When Al4Ga2LaPd (space group P4/mmm) is calculated with r²SCAN, the density is 5.418 g/cm³, the mean distance to the nearest neighbour is 2.614 Å and the mean distance from Pd to its 8 nearest neighbours is 2.555 Å.

We ran PBEsol on tetragonal zircon BVO (space group I41/amd) and found that its density is 6.297 g/cm³, its mean distance to the nearest neighbour is 1.825 Å, its lattice constant a is 7.304 Å, its lattice constant c is 6.405 Å and its mean distance from Bi to its 8 nearest neighbours is 2.439 Å. Experimentally, it has a density of 6.25 g/cm³ (dreyerite, X-ray) and a = 7.305, c = 6.463 Å (300 K, synchrotron powder XRD).

We ran rVV10 on Cr2S5TeTi (space group Cm) and found that its density is 4.011 g/cm³, its mean distance to the nearest neighbour is 2.380 Å, its lattice constant a is 13.27 Å, its lattice constant b is 3.417 Å, its lattice constant c is 8.423 Å and its β of the conventional cell is 107.6 °.

When FeK4O12OsRu2 (space group R3m) is calculated with r²SCAN, the density is 5.548 g/cm³, the mean distance to the nearest neighbour is 2.066 Å, the lattice constant a is 5.519 Å, the lattice constant c is 27.12 Å, the mean distance from Fe to its 6 nearest neighbours is 2.024 Å and the mean distance from Os to its 6 nearest neighbours is 1.896 Å.

We ran r2SCAN+rVV10 on SSeSn2Te2 (space group Pm) and found that its density is 5.790 g/cm³, its mean distance to the nearest neighbour is 2.743 Å, its mean distance from S to its 3 nearest neighbours is 2.618 Å and its mean distance from Se to its 3 nearest neighbours is 2.720 Å.

When BaF6PbSr (space group Imm2) is calculated with r²SCAN, the density is 5.689 g/cm³, the mean distance to the nearest neighbour is 2.538 Å, the lattice constant a is 4.226 Å, the lattice constant b is 5.975 Å, the lattice constant c is 12.63 Å and the mean distance from Ba to its 8 nearest neighbours is 2.648 Å.

When S8Ta4V (space group Cm) is calculated with r²SCAN, the density is 7.087 g/cm³, the mean distance to the nearest neighbour is 2.433 Å, the lattice constant a is 11.52 Å, the lattice constant b is 6.989 Å, the lattice constant c is 8.213 Å and the β of the conventional cell is 133.0 °.

We ran r²SCAN on Al3As2BGa2Sb4 (space group Cm) and found that its density is 4.780 g/cm³, its mean distance to the nearest neighbour is 2.439 Å, its lattice constant a is 21.42 Å, its lattice constant b is 4.136 Å, its lattice constant c is 7.206 Å and its β of the conventional cell is 109.1 °.

We ran r²SCAN on ScVIr6 (space group P4/mmm) and found that its density is 17.87 g/cm³, its mean distance to the nearest neighbour is 2.681 Å, its mean distance from V to its 12 nearest neighbours is 2.702 Å and its mean distance from Sc to its 12 nearest neighbours is 2.774 Å.

When ullmannite-type IrSbSe is calculated with HSE06, the density is 11.02 g/cm³, the mean distance to the nearest neighbour is 2.563 Å, the lattice constant a is 6.187 Å and the mean distance from Sb to its 4 nearest neighbours is 2.601 Å. As measured, it has a density of 11.04 g/cm³ (pyrite type, 298 K, ordered, X-ray density) and a = 6.184 Å (pyrite type, 298 K, ordered).

When AsMgSe3 (space group R-3) is calculated with HSE06+D3, the density is 4.422 g/cm³, the mean distance to the nearest neighbour is 2.392 Å, the lattice constant a is 6.479 Å, the lattice constant c is 20.84 Å and the mean distance from As to its 4 nearest neighbours is 2.328 Å.

When AlBaGa3O7 (space group P63) is calculated with HSE06, the density is 5.410 g/cm³, the mean distance to the nearest neighbour is 1.940 Å, the lattice constant a is 5.022 Å, the lattice constant c is 13.65 Å, the mean distance from Ga to its 4 nearest neighbours is 1.889 Å and the mean distance from Al to its 4 nearest neighbours is 1.909 Å.